Simulation summary

Task: estimate the LAK result for SrRhIrGe2 (I-4m2) (+1.5% biaxial strain in the (110) plane).
Answer: cell volume per atom 20.3 Å^3/atom

Task: estimate the r²SCAN+rVV10 result for TaMoSSe3 (P-3m1) (at 8 gigapascals).
Answer: cell volume per atom 18.6 Å^3/atom

Q: What does DFT-PBEsol give for GaIn3AlN5 (Imm2)?
A: The cell volume per atom is 13.5 Å^3/atom.

Task: estimate the HISS result for Ni4Cu5 (I4/mmm) (remark: doubtful).
Answer: cell volume per atom 12.2 Å^3/atom

Q: What does PET-OMat-S (machine-learned potential) give for LaSc5SiSe3S2 (Cm)?
A: The cell volume per atom is 21.1 Å^3/atom.

Q: What does hybrid DFT (HSE06) give for SrSnZr2O6 (R3)?
A: The cell volume per atom is 16.0 Å^3/atom.

Q: What does DFT (r2SCAN) give for SrPtBr6 (R-3)?
A: The cell volume per atom is 31.0 Å^3/atom.

Q: What does SevenNet-l3i5 (machine-learned potential) give for CoCu5 (P2/m)?
A: The cell volume per atom is 11.6 Å^3/atom.

Q: What does r²SCAN+D3(BJ) give for α-Bi2SeO5?
A: The cell volume per atom is 15.8 Å^3/atom.
Measurements on it find a volume of 15.91 Å³/atom (293 K, diffraction).

Task: estimate the r²SCAN+rVV10 result for NbNiSi3 (Cmmm) ([001] axis strained uniaxially by +0.8%).
Answer: cell volume per atom 14.2 Å^3/atom

Task: estimate the PET-OMAD-S (machine-learned potential) result for Sb3Al5N7P (P3m1).
Answer: cell volume per atom 13.7 Å^3/atom

Q: What does hybrid DFT (HSE06) give for CdGa4Sb4Se (R3m) (-1.6% isotropic strain within the (0001) plane)?
A: The cell volume per atom is 28.2 Å^3/atom.

Task: estimate the MEAM (force field) result for MnNi2 (C2/m).
Answer: cell volume per atom 11.4 Å^3/atom

Q: What does PET-OMat-S (machine-learned potential) give for RhCuAl3 (I4mm)?
A: The cell volume per atom is 14.1 Å^3/atom.

Task: estimate the MACE-MPA-0 (machine-learned potential) result for Al6Si5 (R-3c).
Answer: cell volume per atom 19.3 Å^3/atom

Task: estimate the HSEsol result for Pd5PbGe (P4/mmm).
Answer: cell volume per atom 16.0 Å^3/atom